Simulation summary

1. SnPbO2, free-standing 2D crystal, +1.5% uniaxial strain along a shortest lattice vector, other dimensions held: revPBE calculated smallest direct gap 2.300 eV
2. CdBaOSe (Cmcm, orthorhombic), on the lattice of BaCoOSe: PBE mean distance to the nearest neighbour 2.425 Å, mean distance from the Cd site to its 2 nearest neighbours 2.183 Å
3. VZrO4 (P-4m2, tetragonal): PBEsol density 5.649 g/cm³, mean distance to the nearest neighbour 1.984 Å, lattice constant a 3.456 Å, lattice constant c 5.072 Å, mean distance from the V site to its 8 nearest neighbours 2.115 Å
4. InYTeSe (Ima2): PBEsol energy of formation -0.93 eV per atom
5. Sn3HfO8 (P-42m, tetragonal), at 6 GPa: r2SCAN hole mass (harmonic mean over directions) 1.275 m_e
6. Cs2Cd2Br3F3 (R-3m): PBEsol elastic Debye temperature 219.9 K
7. trirutile TiLi2F6, -4.5% biaxial strain in the (001) plane: PBE (remark: without LO-TO splitting) top optical phonon 700 cm⁻¹
8. Cr2CuAgO4 (C2/m, monoclinic), +2.25% shear strain between [100] and [010]: LDA net moment 0.75 μB per atom
9. PbSnCdBr6 (P312, trigonal), at 8 GPa: rVV10 calculated smallest direct gap 1.085 eV
10. PdCoFe2 (P4/mmm, tetragonal): RPBE volume 13.1 Å³ per atom
11. rocksalt LiBr (Fm-3m, cubic): PBE volume 20.9 Å³ per atom [expt.: volume = 20.81 Å³/atom (diffraction)]
12. GaInBi2O6 (P-6m2, hexagonal): HSE06@PBE calculated smallest direct gap 3.130 eV
13. Zn2Na2CSe (P4mm, tetragonal): PBEsol mean electron mass 0.12 electron masses
14. ZnCd4S3Se2 (R3m, rhombohedral), +0.8% biaxial strain in the (0001) plane: r2SCAN hole mass (harmonic mean over directions) 0.362 m_e, energy relative to the unstrained cell 0.771 meV/atom, mean in-plane stress, positive in tension 0.750 GPa
15. PdHf2 (I4/mmm, tetragonal): r2SCAN+rVV10 volume 19.0 Å³ per atom [expt.: volume = 19.48 Å³/atom (diffraction)]
16. Nb5C2N3 (C2/m, monoclinic): r2SCAN density of states within about 0.2 eV of the Fermi level 0.410 states/eV per atom